First-principles data

formula	space group	system	functional	remark	result	experiment
perovskite LuGaO3	Pnma	-	r2SCAN+U	-	shear elastic modulus 96 GPa; E 249 GPa	-
SrTe3O8	#84	antimony on the tellurium site	r2SCAN, against HSE06's band edges	-	acceptor ionization energy 0.73 eV; deepest defect level measured from the nearest band edge 0.73 eV	-
(111) ζ-Fe2N-type ditungsten carbide surface	-	-	RPBE	-	DFT (RPBE) adsorption energy for H* -0.85 eV	-
(0001) Cu3Mg2Si surface	#194	-	r2SCAN meta-GGA	-	surface energy per unit area 1.51 J m⁻²	-
tsumgallite (gallium oxyhydroxide)	-	-	QSGW	-	minimum direct band gap (QSGW) 7.80 eV	GaO(OH) (Pnma): band gap 4.9 eV (nanostructure, UV-vis absorption)
CrBe8Si7As12P4	P1	-	r2SCAN meta-GGA	-	formation energy -0.29 eV per atom	-
Sm2Co15Ga2	R-3m	(11-23) surface	r2SCAN meta-GGA	-	surface energy per unit area 1.92 J m⁻²	-
AgLa3SiS7	#173	-	r2SCAN meta-GGA	-	crystal density 4.65 g/cm^3; decomposition energy ΔE_d (compound minus competing phases) -32 meV/atom; cohesive energy (E_coh) 5.19 eV per atom	-
Pt5CaAs	#148	-	r2SCAN meta-GGA	-	net spin moment 0.00 μ_B/atom	-
Ga3SiCN3	Pm	-	QSGW with the vertex	-	QP energy gap at the vertex-corrected QSGW level 4.42 eV; minimum direct band gap from QSGW with vertex corrections 4.42 eV	-
(105) Ho5AsS4 surface	#71	-	r2SCAN meta-GGA	-	electron work function 2.45 eV	-
Ga2Ni3Ca	#191	-	RPBE	−1.86 eV and −2.81 eV on other faces	DFT (RPBE) adsorption energy for S* -1.82 eV	-
magnesium tantalate	#60	-	r2SCAN meta-GGA	-	net spin moment 0.00 μ_B/atom	-
ZrCo4Ga3	R-3m	-	r2SCAN meta-GGA	-	crystal density 8.67 g/cm^3; decomposition energy ΔE_d (compound minus competing phases) 48 meV/atom; cohesive energy (E_coh) 4.41 eV per atom; density of states at the Fermi level 0.27 per eV per atom	-
In2Se5	Cc	-	HSE06 hybrid DFT	-	computed E_g^dir 1.97 eV; computed E_g (with SOC) 1.88 eV	-
Ni4TbB	#191	interstitial hydrogen	r2SCAN meta-GGA	4f moments left out	binding energy of an extra hydrogen atom to the host lattice 0.20 eV; relaxation volume of one H interstitial 2.8 Å³; change in total cell magnetisation on addition of one hydrogen atom 0.00 Bohr magnetons	-
LaRh3Ga2	P6/mmm	(30-31) surface	r2SCAN meta-GGA	-	electron work function 3.80 eV	-
(110) Pt2Mo surface	#71	-	RPBE	-	DFT (RPBE) adsorption energy for H* -0.36 eV; *CH3 adsorption energy ΔE from RPBE 0.72 eV; ΔE_H* − ΔE_CH3* from RPBE -1.08 eV	-
(311) Ru2ScLu surface	#225	-	GGA-PBEsol	-	electron work function 3.44 eV	-
(001) Al24AgTi7 surface	#123	-	r2SCAN meta-GGA	-	surface energy per unit area 1.71 J m⁻²	-
Bi4Te5Se	#8	-	HSE06 with spin-orbit coupling	-	HSE06 direct–fundamental gap difference including SOC 0.07 eV; E_g(HSE06) − E_g(HSE06+SOC) 0.76 eV	-
Cu7Ni5	#164	-	r2SCAN meta-GGA	-	shear elastic modulus 74 GPa; E 196 GPa	-
GaTa2C MAX phase	-	-	GGA-PBEsol	-	crystal density 13.17 g/cm^3; decomposition energy ΔE_d (compound minus competing phases) -22 meV/atom; density of states at the Fermi level 0.39 per eV per atom	density 13.05 g/cm³ (theoretical density from lattice parameters)
gallium antimonate	#65	-	the study of doping limits (r2SCAN, against HSE06's band edges)	-	CBM energy minus n-type Fermi-level pinning energy -0.56 eV; p-type doping limit above the VBM 1.80 eV; lower of the n-type and p-type doping limits -0.56 eV	-
(11-20) LiGe3AsTe5 surface	#160	-	HSE06, as a correction to r2SCAN+rVV10	a learned potential puts a cut that couldn't be used 0.07 J/m² lower	HSE06 ionisation potential (IP) 4.59 eV; hybrid-functional (HSE06) electron affinity at the most stable facet 4.00 eV	-
(131) Ta3GeC surface	#63	-	r2SCAN meta-GGA	-	electron work function 4.24 eV	-
(100) GaYN2 surface	#33	-	r2SCAN meta-GGA	-	surface energy per unit area 1.30 J m⁻²	-
AlBi23Ge2O40	#1	-	r2SCANh	-	volume per atom 16.0 Å³/atom	-
ZnLiNaTe2	#156	-	r2SCAN+rVV10	-	shear elastic modulus 17 GPa; E 42 GPa	-
Pb8Ge7WF48	P-1	-	PBE0	the magnetic order is undecided	maximum local magnetic moment 0.92 Bohr magnetons; magnetization 0.02 T	-
CaSc2Te4	C2/m	-	HSE06 hybrid DFT	-	computed bandgap 1.30 eV	-
Nb4SrO6	#123	interstitial helium	r2SCAN meta-GGA	-	binding energy of an extra helium atom to the host lattice -1.21 eV; relaxation volume of one He interstitial 3.4 Å³; change in total cell magnetisation on addition of one helium atom 0.00 Bohr magnetons	-